Calculated properties

| formula | symmetry | system | functional | remark | result | lab value |
|---|---|---|---|---|---|---|
| ordered Sn0.4Ge0.6Te | C2/m, monoclinic | - | PBE | - | E_f -0.1 eV/atom | - |
| Ta6Mo | C2/m, monoclinic | +3% uniaxial strain along [010] | r²SCAN | - | average volume per atom 18 A^3/atom | - |
| Au2AgBi | P-6m2, hexagonal | on the lattice of Au2AgSn | WC | - | N(E) within ~0.2 eV of EF 0.392 states/eV per atom; Fermi velocity averaged over the Fermi surface 8.811 10⁵ m/s | - |
| HfRu2NiSi4 | Pm | - | PBEsol | - | E_f -0.5 eV/atom | - |
| α-argentic fluoride | - | +3% biaxial strain in the (001) plane | rev-vdW-DF2 | - | N(E) within ~0.4 eV of EF 0.519 states/eV per atom; strain energy 7.916 meV/atom; ⟨σ∥⟩ (tension positive) 3.360 GPa | - |
| MnFeNi | Imm2, orthorhombic | -2.4% biaxial strain in the (001) plane | MACE-MPA-0 (machine-learned potential) | - | average volume per atom 11 A^3/atom | - |
| SrCdZnAs2 | P3m1 | +1% biaxial strain in the (0001) plane | r²SCAN+D4 | - | strain energy 1.754 meV/atom; ⟨σ∥⟩ (tension positive) 1.149 GPa | - |
| MgHfO3 | R3c | - | MACE-MPA-0 (machine-learned potential) | - | E_f -3.3 eV/atom | - |
| Ge2As2STe4 | Cm | on the lattice of Ge2Sb2STe4 | r²SCAN | doubtful: the result may have an error that comes from the set-up or the analysis | average As-site bond length (first coordination sphere) 2.972 angstrom | - |
| Ag2CuSn | P-6m2, hexagonal | at 8 GPa | r²SCAN | - | volumetric strain -7.282 % | - |
| Tl2SbBi | P4/mmm, tetragonal | +2% uniaxial strain along [001] | PBE | - | N(E) within ~0.2 eV of EF 0.524 states/eV per atom; Fermi velocity averaged over the Fermi surface 6.465 10⁵ m/s | - |
| ReSTe | P-6m2, hexagonal | at 2 GPa | r²SCAN+rVV10 | - | N(E) within ~0.2 eV of EF 0.811 states/eV per atom | - |
| ordered In0.5Ga0.5Se0.5Te0.5 | P-3m1, trigonal | - | r²SCAN+D3(BJ) | - | E_f -0.5 eV/atom | - |
| ZrTa2N3 | I4/mmm, tetragonal | - | MACE-MPA-0 (machine-learned potential) | - | shear modulus (VRH average) 109.0 GPa; VRH-averaged elastic modulus E 295.7 GPa; C11 508.2 GPa; C12 346.9 GPa; C13 233.3 GPa; C33 461.9 GPa | - |
| spinel nickel thioindate | - | -0.75% uniaxial strain along [111] | PBEsol | - | net magnetization 0.2 μB/atom | - |
| CuCo2AlO4 | C2/m, monoclinic | at 6 GPa | LDA | - | N(E) within ~0.2 eV of EF 0.316 states/eV per atom | - |
| LaYLu2O6 | Pm, monoclinic | - | PBEsol | - | harmonic average of the effective mass of holes over crystal directions 1.003 mₑ | - |
| w-boron nitride | - | +1.5% biaxial strain in the (0001) plane | GFN1-xTB (tight binding) | - | average volume per atom 6 A^3/atom | unstrained BN (F-43m): volume = 5.91 Å³/atom (diffraction) |
| ordered PbTi0.5Zr0.5O3 | P4/mmm, tetragonal | - | r²SCAN | - | E_f -2.6 eV/atom | - |
| Li2MgPb | Fm-3m, cubic | - | MACE-MPA-0 (machine-learned potential) | without LO-TO splitting | maximum zone-center phonon frequency (no LO-TO splitting) 283 cm-1 | - |
| cubic hafnium(IV) oxide | Fm-3m, cubic | - | PBEsol | - | D_calc 10.88 g/cc | density = 10.3 g/cm³ (fluorite, high-temperature phase) |
| NaNiO2 | P-1 | on the lattice of NaMnO2 | PBEsol | - | largest single-site spin moment (m_max) 0.612 μ_B | unstrained NaNiO2 (monoclinic Jahn-Teller distorted layered structure, C2/m): ordered moment = 1 μB (powder, for Ni, neutron diffraction) |
| SnSi3O8 | Immm | +3% biaxial strain in the (010) plane, other dimensions held | HSE06 | - | calculated VBM–CBM gap 4.6 eV | - |
| ordered ZnSn0.5Si0.5O3 | R3, rhombohedral | +1% biaxial strain in the (11-20) plane | HSE06@PBE | - | calculated minimum direct band gap 3.881 eV | - |
| Nb2O5 | Pbam | - | r²SCAN | - | lowest optical phonon frequency at Γ (imaginary shown as negative) 39.90 cm-1; mean high-frequency relative permittivity 4.077; polarization-averaged long-wavelength refractive index 2.019 | Nb2O5 (B, C2/c): refractive index = 2.64 (at 632.8 nm) |
| LiPbBr3 | Pm-3m | - | PBEsol | - | conduction-band effective mass 0.57 mₑ | - |
| ZrMoN2 | P-6m2, hexagonal | +2% biaxial strain in the (10-10) plane, other dimensions held | PBEsol | - | N(E) within ~0.2 eV of EF 0.491 states/eV per atom; strain energy 17.01 meV/atom; ⟨σ∥⟩ (tension positive) 12.46 GPa | - |
| titanium monosilicide | Cmmm, orthorhombic | -3.6% uniaxial strain along [001], other dimensions held | PBE | - | N(E) within ~0.2 eV of EF 0.602 states/eV per atom; Fermi velocity averaged over the Fermi surface 4.420 10⁵ m/s; strain energy 16.90 meV/atom; uniaxial stress (tension positive) -9.794 GPa | - |
| ordered W0.5Mo0.5S1.75Se0.25 | P3m1, trigonal | -2% biaxial strain in the (0001) plane | PBE+D3(BJ) | - | unit-cell parameter a 3.103 angstrom; unit-cell edge length c 24.53 angstrom; D_calc 7.006 g/cc; mean nearest-neighbour (NN) spacing 2.402 angstrom; shortest bond length from Se to its first coordination sphere 2.516 angstrom; first-shell Se bond distance (max.) 2.516 angstrom | - |
| Ge3Si3N8 | C2 | - | HSE06@PBE | - | calculated VBM–CBM gap 4.7 eV | - |
| silicon(IV) oxide | P6322, hexagonal | +1.2% biaxial strain in the (0001) plane | non-SCC DFTB (tight binding) | - | strain energy 0.812 meV/atom; ⟨σ∥⟩ (tension positive) 0.736 GPa | - |
| Ni3Ge3Si4 | Im-3m, cubic | - | PBE | - | largest single-site spin moment (m_max) 0.000 μ_B | - |